First-principles data

KCdSbCl6 in P312, #149, -1% (0001) biaxial strain
functional: DFT-HSE06
computed minimum direct energy gap: 4.356 eV
strain energy per atom: 0.690 meV atom⁻¹
mean biaxial stress (tension positive): -0.343 GPa

TlHSe in I4mm, #107
functional: DFT-HSE06
computed minimum direct energy gap: 2.181 eV

diamond (C), -2.4% uniaxial strain parallel to [111]
functional: HSE12s
computed minimum direct energy gap: 7.004 eV
observed: unstrained C (Fd-3m): smallest direct gap = 7.3 eV (ultraviolet reflectance with Kramers-Kronig analysis)

Pb2ScNbO6 in R-3, #148
functional: DFT-PBEsol
computed minimum direct energy gap: 2.606 eV
observed: Pb2ScNbO6 (alloy, Pm-3m): band gap = 3.2 eV (optical absorption edge)

hexagonal GeSb4Te7 in P-3m1, +1.5% uniaxial strain along [11-20]
functional: DFT-HSE06
computed minimum direct energy gap: 0.481 eV

Al5Sb3Se3 in Pmm2, #25
functional: DFT-HSE06
computed minimum direct energy gap: 1.495 eV

MgCdHg2Se4 in I-42m, +1.6% uniaxial strain along [100], other dimensions held
functional: GW (G0W0 from r²SCAN)
computed minimum direct energy gap: 1.027 eV

SnS2 in R-3m, #166, lattice fixed to that of ZrS2
functional: r²SCANh
computed minimum direct energy gap: 2.136 eV
observed: unstrained SnS2 (CdI2 type (C6), P-3m1): smallest direct gap = 2.88 eV (direct transition, optical absorption)

InGa2AlAs4 in R3m, #160, lattice fixed to that of InGa2AlP4
functional: DFT-HSE06
computed minimum direct energy gap: 1.734 eV

ordered Ge0.25Si0.75 in Pmma, #51
functional: DFT-HSE06
computed minimum direct energy gap: 1.179 eV

ZnS in P3m1, +2% biaxial strain in the (11-20) plane
functional: DFT-HSE06
computed minimum direct energy gap: 3.181 eV
observed: unstrained ZnS (β, zincblende, F-43m): band gap = 3.84 eV

ordered ZnSe0.75Te0.25 in Pmm2, #25, +1.8% shear deformation between [100] and [001]
functional: DFT-HSE06
computed minimum direct energy gap: 2.191 eV

WMoSe3Te in P3m1, #156
functional: HSE06+D3(BJ)
computed minimum direct energy gap: 1.353 eV

SrZrN2 in R-3m, #166
functional: DFT-HSE06
computed minimum direct energy gap: 1.739 eV

Sn2Ge2SSe3 in Pm, #6, (001) in-plane biaxial strain of +3%, no out-of-plane cell relaxation
functional: r²SCANh+SOC
computed minimum direct energy gap: 1.687 eV

BaSrS2O6 in R-3
functional: DFT (LDA)
computed minimum direct energy gap: 4.423 eV

K2AgTlI4 in P2/m, #10
functional: TASK
computed minimum direct energy gap: 4.420 eV

LiBaSF in P4/nmm, #129
functional: DFT-HSE06
computed minimum direct energy gap: 4.647 eV

ordered Sn0.25Si0.75O2 in Pmmm, #47
functional: B3LYP
computed minimum direct energy gap: 5.470 eV

Ga2Al2P3As in R3m, #160
functional: SCAN
computed minimum direct energy gap: 1.801 eV

CaAg2GeS4 in I222, #23, +1.5% uniaxial strain parallel to [100]
functional: GW (G0W0 from HSE06)
computed minimum direct energy gap: 2.228 eV

Be2Hg2STe3 in Pmm2, -3% biaxial strain in the (001) plane, other dimensions held
functional: evGW0@r²SCAN
computed minimum direct energy gap: 1.199 eV

CdZnSeTe in R3m, #160, +1.6% (10-10) biaxial strain
functional: DD-RSH-CAM
computed minimum direct energy gap: 1.554 eV

Cd3Zn2S3Se2 in R3m, #160
functional: DFT-HSE06
computed minimum direct energy gap: 2.159 eV
directionally averaged hole effective mass (harmonic mean): 0.351 m0

LT-ZrMo2O8
functional: r²SCAN+D3(BJ)-ATM
computed minimum direct energy gap: 3.773 eV

K2NbAsO6 in Fm-3m
functional: DSH
computed minimum direct energy gap: 4.364 eV

LiLa2NbO6 in P2_1/c, #14, +1% (001) biaxial strain
functional: WC
computed minimum direct energy gap: 3.484 eV

MgPb2Ge2S5 in R3m, on the lattice of MgPb2Sn2S5
functional: DFT-HSE06
computed minimum direct energy gap: 1.764 eV

SrCu2O4 in I41/a
functional: LMBJ
computed minimum direct energy gap: 1.810 eV

NaTlSeTe in I2_12_12_1, #24, lattice fixed to that of NaInSeTe
functional: DFT-PBEsol
computed minimum direct energy gap: 0.688 eV

Na2CdSnSTe3 in Cm, #8
functional: DFT-HSE06
computed minimum direct energy gap: 1.011 eV

LaAgCdSb2 in P3m1, #156, under 4 GPa pressure
functional: DD-RSH-CAM
computed minimum direct energy gap: 0.939 eV